We ran LAK on trigonal LaY<sub>2</sub>LuO<sub>6</sub> (space group P3m1) (uniaxially strained by +3% along [0001]) and found that its calculated smallest valence-to-conduction band gap at the same k-point is 4.781 eV. We ran HSE06@PBE on Ga3AlP2As2 (space group Amm2) (-1.2% uniaxial strain along [010]) and found that its calculated smallest valence-to-conduction band gap at the same k-point is 1.792 eV. When monoclinic CsLiMoO<sub>4</sub> (space group Cm) is calculated with HSE06@PBE, the calculated smallest valence-to-conduction band gap at the same k-point is 5.772 eV. When CsLiMoO4 (F-43m) is measured, the optical gap is 4.2 eV (single crystal, optical absorption edge). When CdPbO2 (space group P4mm) is calculated with PBE0@PBE, the calculated smallest valence-to-conduction band gap at the same k-point is 2.323 eV. When SnSiO4 (space group F-43m) (at 2 GPa) is calculated with r2SCAN0, the calculated smallest valence-to-conduction band gap at the same k-point is 6.255 eV. When Pb2Bi2O5 (space group P21/c) is calculated with HSE06@PBE, the calculated smallest valence-to-conduction band gap at the same k-point is 3.148 eV. When tetragonal Ba<sub>8</sub>P<sub>4</sub>OH<sub>2</sub> (space group I4/mmm) is calculated with HSE03, the calculated smallest valence-to-conduction band gap at the same k-point is 1.072 eV. We ran GW (G₀W₀@PBE) on orthorhombic Pb<sub>2</sub>TiSnO<sub>6</sub> (space group Pmm2) and found that its calculated smallest valence-to-conduction band gap at the same k-point is 3.715 eV. When Rb2HfCl6 (space group Fm-3m) (on the lattice of Cs2HfCl6) is calculated with HSE06@PBE, the calculated smallest valence-to-conduction band gap at the same k-point is 5.814 eV. We ran WC on tetragonal CsNaPb<sub>2</sub>Br<sub>6</sub> (space group P4/mmm) and found that its calculated smallest valence-to-conduction band gap at the same k-point is 1.468 eV. We ran HSE06@PBE on tetragonal CdHgBr<sub>4</sub> (space group P-4m2) (+1.5% isotropic strain within the (001) plane) and found that its calculated smallest valence-to-conduction band gap at the same k-point is 2.744 eV. We ran HSE06@PBE on cubic SbRb3 (space group Fm-3m) and found that its calculated smallest valence-to-conduction band gap at the same k-point is 1.226 eV. Experiment gives it a band gap of 1.0 eV (cubic, Li3Bi type, p-type). We ran HSE06@PBE on Ga3AlO6 (space group R3) (-3% biaxial strain in the (0001) plane) and found that its calculated smallest valence-to-conduction band gap at the same k-point is 5.192 eV. Measurements on Al0.5Ga1.5O3 (alloy, monoclinic beta, C2/m) find a band gap of 5.15 eV (film, XPS energy loss onset). When h-BN (+2% isotropic strain within the (0001) plane) is calculated with HSE06@PBE, the calculated smallest valence-to-conduction band gap at the same k-point is 4.646 eV. Experiment gives BN (hexagonal (h-BN), P63/mmc) a smallest direct gap of 6.45 eV (film, doped, 300 K, photocurrent excitation spectroscopy). We ran HSE03 on Ba3ZrTi2O9 (space group P4/mmm) (+3% biaxial strain in the (100) plane) and found that its calculated smallest valence-to-conduction band gap at the same k-point is 3.078 eV. We ran HSE06@PBE on tetragonal SnWO<sub>5</sub> (space group I4mm) (at a pressure of 5 GPa) and found that its calculated smallest valence-to-conduction band gap at the same k-point is 4.362 eV. When tetragonal perovskite BaTiO<sub>3</sub> (-1.5% isotropic strain within the (100) plane) is calculated with HSEsol, the calculated smallest valence-to-conduction band gap at the same k-point is 3.449 eV. When unstrained BaTiO3 (tetragonal, P4mm) is measured, the smallest direct gap is 3.13 eV (single crystal, 298 K, from k^2 extrapolation, optical absorption edge). When Ti2Pd2AlP (space group R3m) is calculated with r2SCANh, the calculated smallest valence-to-conduction band gap at the same k-point is 1.117 eV. When trigonal Rb<sub>2</sub>Li<sub>2</sub>TeSe<sub>3</sub> (space group P3m1) (at a pressure of 0.5 GPa) is calculated with GW (G₀W₀@PBEsol), the calculated smallest valence-to-conduction band gap at the same k-point is 1.717 eV. When orthorhombic BiSbO<sub>4</sub> (space group Cmmm) is calculated with vdW-DF-cx, the calculated smallest valence-to-conduction band gap at the same k-point is 1.491 eV. When orthorhombic Ge<sub>2</sub>SSe (space group Pmm2) is calculated with PBEsol0, the calculated smallest valence-to-conduction band gap at the same k-point is 0.976 eV. As measured, Ge2SSe (alloy, Pnma) has a smallest direct gap of 1.38 eV (polarised absorption and photoreflectance). We ran DFT-r2SCAN on hexagonal NaSnP (space group P6<sub>3</sub>mc) and found that its calculated smallest valence-to-conduction band gap at the same k-point is 1.552 eV. When a sheet of SnGeS2Se2 (-1% uniaxial strain along a shortest lattice vector) is calculated with HSE06@PBE, the calculated smallest valence-to-conduction band gap at the same k-point is 1.043 eV. When tetragonal Pb<sub>2</sub>ZrTiO<sub>6</sub> (space group P4mm) is calculated with DFT-HSE06, the calculated smallest valence-to-conduction band gap at the same k-point is 3.919 eV.